When AlB2-type CrB2 (space group P6/mmm) (+0.75% shear strain between [1-100] and [11-20]) is calculated with HSE (remark: without LO-TO splitting), the top zone-centre optical mode is 936 cm^-1.
We ran HISS on Al3BN2P2 (space group P-4m2) (biaxial ε_∥ = +0.8%, (001) plane) and found that its cell volume per atom is 12.8 A^3/atom.
When NbRhCo2 (space group P4/mmm) is calculated with GGA-PBEsol, the bulk modulus B is 268 GPa.
When Y2BiSbTe6 (space group Pm) is calculated with r²SCAN, the lowest ω_opt(Γ) (< 0 if imaginary) is 39.94 cm^-1.
Measurements on Ge2N2O (Cmc21) find a volume of 13.68 Å³/atom (diffraction). We ran r²SCAN on Ge2N2O (space group Cmc21) and found that its cell volume per atom is 13.8 A^3/atom.
When NbTiMo4 (space group Cmmm) is calculated with r²SCAN, the density is 9.065 g/cm^3, the mean NN distance is 2.714 Å, the lattice parameter a is 4.471 Å, the lattice parameter b is 9.616 Å, the c is 4.470 Å and the average of the 8 shortest interatomic distances from the Ti site is 2.782 Å.
Experimentally, As2Se3 (P21/c) has a volume of 25.93 Å³/atom (diffraction). When As2Se3 (space group P-3m1) is calculated with r²SCAN+D3(BJ), the cell volume per atom is 23.2 A^3/atom.
When GdIr2Ga2 (space group I4/mmm) (+2% uniaxial strain along [001]) is calculated with r²SCAN, the lowest ω_opt(Γ) (< 0 if imaginary) is 72.62 cm^-1.
We ran r²SCAN on AgCu2PSe4 (space group I-42m) and found that its computed minimum direct band gap is 0.530 eV.
When RbLi2SbBr6 (space group R-3) is calculated with mBEEF, the cell volume per atom is 34.8 A^3/atom.
When cubic ZrN is calculated with HSEsol, the DOS near E_F (about ±0.2 eV) is 0.287 states/eV per atom and the average electron speed at the Fermi level is 11.78 10⁵ m/s.
When Cu2Al3 (space group P-3m1) (+2.4% shear, axes [11-20] and [0001]) is calculated with EAM (force field), the lowest ω_opt(Γ) (< 0 if imaginary) is 175.2 cm^-1.
We ran GGA-PBEsol on Na2Mg2Si2O7 (space group P-31m) and found that its ΔE_f is -2.63 eV per atom.
We ran PET-OMat-S (machine-learned potential) on TiRuNiZn (space group Pmmm) and found that its cell volume per atom is 13.3 A^3/atom.
We ran rVV10 on TlSnBr3 (space group R-3) (on the lattice of TlSnCl3) (remark: without LO-TO splitting) and found that its top zone-centre optical mode is 149 cm^-1.
When LiHg2TlTe2Se2 (space group C2) is calculated with r²SCAN, the computed band gap E_g is 0.32 eV.